Simulation summary

| Crystal | Space group | Case | Functional | Remark | Result | experiment |
|---|---|---|---|---|---|---|
| CdZnO2 | Cm, monoclinic | -4.5% biaxial strain in the (001) plane | r²SCAN | - | length of lattice vector a 11.93 Å; lattice parameter b 3.248 Å; unit-cell edge length c 8.565 Å; crystal density 6.463 g/cc; mean distance to the closest neighbouring atom 2.008 Å; shortest center-to-vertex distance in the O coordination polyhedron 1.940 Å | - |
| ZrTiSi2 | Pmmn, orthorhombic | at 4 GPa | PET-OMat-S (machine-learned potential) | - | average volume per atom 16.2 Å3/atom | - |
| Al2AsSb | R3m, rhombohedral | - | PBE+D3(BJ) | - | average electron effective mass 0.11 mₑ | - |
| Bi3Cr2MnO9 | Cmc2_1, orthorhombic | - | PBE+U | - | total magnetic moment per atom 0.67 μB/atom | - |
| cubic perovskite strontium zirconate | - | at 1.5 GPa | PBEsol | - | average volume per atom 14.0 Å3/atom | SrZrO3 (Pnma) at ambient pressure: volume 13.79 Å³/atom (diffraction) |
| β-ditantalum nitride | - | - | r²SCAN | - | average DOS within approximately ±0.2 eV of the Fermi level 0.317 states/eV per atom | - |
| NaGe5 | P-42_1m, tetragonal | +1% uniaxial strain along [110] | LDA | doubtful | elastic strain energy 0.784 meV/atom | - |
| HfMoN | P3m1 | - | SevenNet-l3i5 (machine-learned potential) | - | formation energy -0.69 eV per atom | - |
| Fe3Co | Cmmm, orthorhombic | +1.6% uniaxial strain along [100], other dimensions held | PBEsol | - | mean distance to the closest neighbouring atom 2.426 Å; shortest center-to-vertex distance in the Fe coordination polyhedron 2.424 Å; largest Fe–ligand distance in the first coordination shell 2.448 Å | - |
| BP (boron phosphide) | P-6m2, hexagonal | -2% biaxial strain in the (0001) plane | GFN1-xTB (tight binding) | - | average volume per atom 15.3 Å3/atom | unstrained BP (F-43m): volume 11.68 Å³/atom (diffraction) |
| HgZnS2 | P3m1, trigonal | - | PET-OMAD-S+D3(BJ) (machine-learned potential) | - | second-order elastic constant C44 18.89 GPa | - |
| Sn3N4 | P31c | - | LDA | doubtful | hole effective mass m_h* harmonically averaged over directions 1.453 mₑ | - |
| Sc3TiN4 | Pm-3m | on the lattice of YSc3N4 | r²SCAN+rVV10 | - | total magnetic moment per atom 0.03 μB/atom | - |
| wurtzite gallium arsenide | - | - | revPBE | without LO-TO splitting | highest-frequency Γ mode without LO–TO splitting 251 1/cm | GaAs (P63mc): highest zone-centre phonon 267 cm⁻¹ (nanostructure, Raman scattering at room temperature) |
| Ga4TeSeS2 | P3m1, trigonal | - | PET-OMat-S+D3(BJ) (machine-learned potential) | - | average volume per atom 24.1 Å3/atom | - |
| AgTlSe | Pnma, orthorhombic | on the lattice of AgTlTe | r²SCAN | - | mean distance to the closest neighbouring atom 2.925 Å; average distance from the Se site to its 4 nearest neighbors 2.918 Å | - |
| SrHfO3 (strontium hafnate) | Imma, orthorhombic | -1% uniaxial strain along [100] | PBEsol | without LO-TO splitting | highest-frequency Γ mode without LO–TO splitting 826 1/cm | - |
| HfAl | P-6m2, hexagonal | - | MACE-MPA-0 (machine-learned potential) | - | formation energy -0.22 eV per atom | HfAl (Cmcm): formation enthalpy -79.79 kJ/mol (direct synthesis calorimetry) |
| Ti3VSi4 | Pmmm, orthorhombic | +3% biaxial strain in the (010) plane, other dimensions held | MACE-MPA-0 (machine-learned potential) | - | elastic strain energy 29.43 meV/atom; ⟨σ_∥⟩ (tension positive) 9.924 GPa | - |
| SiC | P3m1 | +1.5% biaxial strain in the (0001) plane | GFN1-xTB (tight binding) | - | computed band gap 2.22 eV | unstrained SiC (4H, P63mc): band gap 3.2 eV (300 K) |
| MgPb2S2Se | Immm | -1.2% biaxial strain in the (001) plane | LDA | - | computed lowest direct band-gap energy E_dir 1.106 eV | - |
| nitratine (sodium nitrate) | R-3c, rhombohedral | -3% biaxial strain in the (0001) plane | PET-MAD-S 1.6 (machine-learned potential) | - | elastic strain energy 5.378 meV/atom; ⟨σ_∥⟩ (tension positive) -2.462 GPa | - |
| CuZnAsF | P3m1 | at 6 GPa | LDA | - | average DOS within approximately ±0.2 eV of the Fermi level 0.312 states/eV per atom; average electron speed at the Fermi level 6.147 10⁵ m/s | - |
| Na2TiMoO6 | R3, rhombohedral | +3% biaxial strain in the (0001) plane, other dimensions held | PET-OMAD-S (machine-learned potential) | - | elastic strain energy 15.76 meV/atom; ⟨σ_∥⟩ (tension positive) 6.651 GPa | - |